Computed values

Calculations on B incorporated on the C sublattice (BC) (next to 5 Hf and 1 Zr) in tetragonal C$_2$Hf$_3$N$_2$Zr (P4mm, #99) (site fraction 1/8) with PBEsol yield a substitution energy E$_{sub}$ of 1.00 eV. With HSE06, we obtain for Br incorporated on the O sublattice (BrO) in NaCl-type OSr (site fraction 1/16) a calculated largest gap near E$_F$ of 4.458 eV and a calculated energy gap between occupied and unoccupied states of 0.000 eV. As measured, undoped OSr (Fm-3m) has a band gap of 5.7 eV.